First-principles data

crystal & symmetry & system & functional & remark & result & experiment \\
\hline
39R-SiC & #160 & +1.5% (11$\bar{2}$0) biaxial strain & GGA-PBEsol & - & cell length c 99.63 Å; D$_{calc}$ 3.143 g/cm³; mean nearest-neighbor separation 1.894 Å; shortest C–neighbor distance in the first coordination shell 1.894 Å; d$_{max}$ from C to its first coordination shell 1.917 Å; strain perpendicular to the (11$\bar{2}$0) plane -0.473 % & unstrained SiC (33R, R3m): a = 3.08, c = 83.1 Å; unstrained SiC (α, P63mc): density 3.2 g/cm³ (ceramic, sintered) \\
Ru7B3 & P63mc & +2% biaxial strain in the (10-10) plane & r²SCAN & - & cell length c 4.805 Å; D$_{calc}$ 10.57 g/cm³; mean nearest-neighbor separation 2.141 Å; shortest Ru–neighbor distance in the first coordination shell 2.123 Å; d$_{max}$ from Ru to its first coordination shell 2.252 Å; strain perpendicular to the (10$\bar{1}$0) plane -1.775 % & unstrained Ru7B3 (D10_2 (Fe3Th7 type), P63mc): a = 7.465, c = 4.715 Å; unstrained Ru7B3 (P63mc): density 10.789 g/cm³ (X-ray) \\
RuCuAl$_{2}$ & #123 & -2% (100) biaxial strain & GGA-PBE & - & cell length c 5.607 Å; D$_{calc}$ 6.870 g/cm³; mean nearest-neighbor separation 2.575 Å; shortest Al–neighbor distance in the first coordination shell 2.565 Å; d$_{max}$ from Al to its first coordination shell 3.133 Å; strain perpendicular to the (100) plane 2.101 % & - \\
Ga$_{2}$SbAs & #115 & +1.5% (100) biaxial strain & DFT-LDA & - & cell length c 17.72 Å; D$_{calc}$ 5.488 g/cm³; mean nearest-neighbor separation 2.532 Å; shortest As–neighbor distance in the first coordination shell 2.479 Å; d$_{max}$ from As to its first coordination shell 2.502 Å; strain perpendicular to the (100) plane -0.828 % & - \\
Sr$_{4}$SSe$_{3}$ & #166 & uniaxial strain ε = +0.5% along [11$\bar{2}$0] & GGA-PBE & - & cell length c 43.19 Å; D$_{calc}$ 4.222 g/cm³; mean nearest-neighbor separation 3.110 Å; shortest Sr–neighbor distance in the first coordination shell 3.066 Å; d$_{max}$ from Sr to its first coordination shell 3.143 Å; average lateral strain -0.128 % & - \\
Mn3O4 & I41/amd & +2% biaxial strain in the (100) plane & GGA-PBEsol & not the ground state & cell length c 9.547 Å; D$_{calc}$ 4.775 g/cm³; mean nearest-neighbor separation 1.946 Å; shortest O–neighbor distance in the first coordination shell 1.927 Å; d$_{max}$ from O to its first coordination shell 2.032 Å; strain perpendicular to the (100) plane -1.292 % & unstrained Mn3O4 (hausmannite, I41/amd): a = 5.762, c = 9.47 Å; unstrained Mn3O4 (tetragonal, I41/amd): density 4.84 g/cm³ (298 K) \\
CdZn3SSe3 & R3m & +1% uniaxial strain along [1-100] & r²SCAN & - & cell length c 9.899 Å; D$_{calc}$ 5.121 g/cm³; mean nearest-neighbor separation 2.423 Å; shortest Zn–neighbor distance in the first coordination shell 2.369 Å; d$_{max}$ from Zn to its first coordination shell 2.474 Å; average lateral strain -0.307 % & - \\
InGaN$_{2}$ & #156 & +0.5% (10$\bar{1}$0) biaxial strain & GGA-PBE & - & cell length c 5.590 Å; D$_{calc}$ 6.306 g/cm³; mean nearest-neighbor separation 2.021 Å; shortest Ga–neighbor distance in the first coordination shell 1.951 Å; d$_{max}$ from Ga to its first coordination shell 2.057 Å; strain perpendicular to the (10$\bar{1}$0) plane -0.369 % & - \\
NiO$_{2}$ & #166 & - & PBE+D3(BJ) & doubtful & cell length c 14.42 Å & - \\
Sn$_{2}$Si$_{3}$Ge$_{5}$ & #119 & -1.5% (100) biaxial strain & GGA-PBEsol & - & cell length c 28.39 Å; D$_{calc}$ 4.849 g/cm³; mean nearest-neighbor separation 2.459 Å; shortest Sn–neighbor distance in the first coordination shell 2.570 Å; d$_{max}$ from Sn to its first coordination shell 2.587 Å; strain perpendicular to the (100) plane 1.036 % & - \\
K$_{3}$Cd$_{2}$Cl$_{7}$ & #139 & -0.75% (100) biaxial strain & GGA-PBE & - & cell length c 25.77 Å; D$_{calc}$ 2.736 g/cm³; mean nearest-neighbor separation 2.766 Å; shortest Cd–neighbor distance in the first coordination shell 2.552 Å; d$_{max}$ from Cd to its first coordination shell 2.657 Å; strain perpendicular to the (100) plane 0.474 % & - \\
AgPO$_{3}$ & #160 & - & GGA-PBEsol & doubtful & cell length c 7.884 Å & - \\
PbCd4S4Se & I-4m2 & -3% biaxial strain in the (100) plane & DFT-LDA & - & cell length c 29.33 Å; D$_{calc}$ 5.566 g/cm³; mean nearest-neighbor separation 2.525 Å; shortest S–neighbor distance in the first coordination shell 2.482 Å; d$_{max}$ from S to its first coordination shell 2.765 Å; strain perpendicular to the (100) plane 3.604 % & - \\
tetragonal perovskite SrRuO$_{3}$ & #140 & -1.6% (100) biaxial strain & GGA-PBE & - & cell length c 7.904 Å; D$_{calc}$ 6.449 g/cm³; mean nearest-neighbor separation 2.098 Å; shortest O–neighbor distance in the first coordination shell 1.976 Å; d$_{max}$ from O to its first coordination shell 1.998 Å; strain perpendicular to the (100) plane 1.524 % & unstrained SrRuO3 (orthorhombic perovskite, Pnma): density 6518 kg/m³ \\
GaAl$_{3}$N$_{4}$ & #166 & +0.75% (11$\bar{2}$0) biaxial strain & GGA-PBE & - & cell length c 28.79 Å; D$_{calc}$ 4.838 g/cm³; mean nearest-neighbor separation 2.057 Å; shortest Al–neighbor distance in the first coordination shell 2.043 Å; d$_{max}$ from Al to its first coordination shell 2.068 Å; strain perpendicular to the (11$\bar{2}$0) plane -0.222 % & - \\
Mg2SnSiN4 & I-4 & -1.5% biaxial strain in the (100) plane & GGA-PBEsol & - & cell length c 8.666 Å; D$_{calc}$ 4.342 g/cm³; mean nearest-neighbor separation 1.877 Å; shortest Sn–neighbor distance in the first coordination shell 2.053 Å; d$_{max}$ from Sn to its first coordination shell 2.057 Å; strain perpendicular to the (100) plane 1.509 % & - \\
Pt$_{2}$CuAl & #123 & +1% (100) biaxial strain & GGA-PBE & - & cell length c 3.567 Å; D$_{calc}$ 14.00 g/cm³; mean nearest-neighbor separation 2.664 Å; shortest Al–neighbor distance in the first coordination shell 2.664 Å; d$_{max}$ from Al to its first coordination shell 2.827 Å; strain perpendicular to the (100) plane -1.018 % & - \\
w-BN & - & -2% (10$\bar{1}$0) biaxial strain & GGA-PBEsol & - & cell length c 4.121 Å; D$_{calc}$ 3.629 g/cm³; mean nearest-neighbor separation 1.540 Å; shortest N–neighbor distance in the first coordination shell 1.540 Å; d$_{max}$ from N to its first coordination shell 1.557 Å; strain perpendicular to the (10$\bar{1}$0) plane 0.447 % & unstrained BN (w-BN, P63mc): a = 2.55, c = 4.213 Å (298 K, X-ray structural analysis); unstrained BN (w-BN, wurtzite-like, P63mc): density 3.49 g/cm³ \\
Li$_{2}$CuTeS$_{3}$I & #8 & +1% (010) biaxial strain & GGA-PBE & doubtful & cell length c 5.859 Å; strain perpendicular to the (010) plane -0.455 % & - \\
SbFeO3 & R3m & +3% uniaxial strain along [1-100] & DFT-LDA & - & cell length c 6.690 Å; D$_{calc}$ 6.622 g/cm³; mean nearest-neighbor separation 1.931 Å; shortest O–neighbor distance in the first coordination shell 1.883 Å; d$_{max}$ from O to its first coordination shell 2.090 Å; average lateral strain -0.931 % & - \\
InF$_{3}$ & #167 & - & GGA-PBEsol & - & cell length c 14.44 Å; D$_{calc}$ 4.685 g/cm³; mean nearest-neighbor separation 2.073 Å & a = 5.41, c = 14.377 Å (diffraction), density 4.39 g/cm³ (hexagonal, 298 K) \\
CdPbSTe & #160 & - & r²SCAN & doubtful & cell length c 20.92 Å & - \\
AlBNAs & #187 & uniaxial strain ε = -1% along [11$\bar{2}$0] & PBE+D3(BJ) & - & cell length c 6.485 Å; D$_{calc}$ 3.554 g/cm³; mean nearest-neighbor separation 1.873 Å; shortest B–neighbor distance in the first coordination shell 1.873 Å; d$_{max}$ from B to its first coordination shell 1.879 Å; average lateral strain 0.200 % & - \\
TaNbW$_{2}$Se$_{8}$ & #187 & uniaxial strain ε = -0.5% along [11$\bar{2}$0] & r²SCAN+D3(BJ) & - & cell length c 25.92 Å; D$_{calc}$ 8.297 g/cm³; mean nearest-neighbor separation 2.559 Å; shortest Se–neighbor distance in the first coordination shell 2.542 Å; d$_{max}$ from Se to its first coordination shell 2.580 Å; average lateral strain 0.097 % & - \\